We ran HSE06+D3 on a 2D form of monoclinic WMoSSe3 (P2_1/m, no. 11) (4L) and found that its theoretical band-gap energy is 1.6 eV.
When In substituting for Si in Ta5B2Si (Fmmm) (1 in 4) is calculated with GGA-PBEsol, the substitution energy is 3.4 eV.
When orthorhombic TiV4Mo (Cmmm, no. 65) is calculated with HSE, the density of electronic states g(E) within roughly 0.4 eV on either side of the Fermi level is 0.853 states/eV per atom and the energy of mixing ΔE_mix (reference states: V5Mo and Ti5Mo, both in space group Cmmm) is 21.54 meV/atom.
When Cu2Sb-type MnAlGe (P4/nmm) is calculated with GGA-PBEsol, the density of electronic states g(E) within roughly 0.4 eV on either side of the Fermi level is 0.550 states/eV per atom, the spin polarisation near the Fermi level is -40.10 % and the largest local magnetic moment (spin contribution) is 1.754 μ_B. Experiment gives it an ordered moment of 1.4 μB (powder, for Mn, neutron diffraction).
We ran GGA-PBEsol on tetragonal Y2ZnAl (P4/mmm, no. 123) and found that its theoretical band-gap energy is 0.0 eV.
We ran GGA-PBEsol on monoclinic PdNi3(010) surface (C2/m, no. 12) (d_slab = 6.4 Å) and found that its mean nearest-neighbor separation is 2.408 Å, its film thickness t from the outermost nuclear positions is 5.254 Å and its closest atom–atom distance is 2.360 Å.
We ran DFT-LDA on a 2D form of triclinic ScSe2 (P-1, no. 2) (3L) (remark: doubtful) and found that its average electron effective mass is 0.75 m_0.
We ran HSE on a 2D form of HfZr2S3Se3 and found that its theoretical largest gap near EF is 1.589 eV and its theoretical HOMO-LUMO energy gap ΔEHL is 1.589 eV.
We ran r2SCAN+D3(BJ)-ATM on neutral interstitial H in monoclinic Cd6SSe4Te (Cm, no. 8) (pure-element reservoirs, 36-atom supercell) and found that its defect formation energy is 1.8 eV.
We ran r²SCAN on a 2D form of trigonal Fe2Ga2S5 (P-3m1, no. 164) (1-layer) (remark: not the ground state) and found that its electron affinity is 3.9 eV.
When neutral interstitial O in tetragonal Sr2Pd4SnSb3 (P-4m2, no. 115) (supercell of 30 atoms) is calculated with r²SCAN, the greatest distance moved by any host atom is 0.292 Å.
We ran HSE on rhombohedral CeGaO3 (R-3c, no. 167) and found that its largest local magnetic moment (spin contribution) is 0.978 μ_B.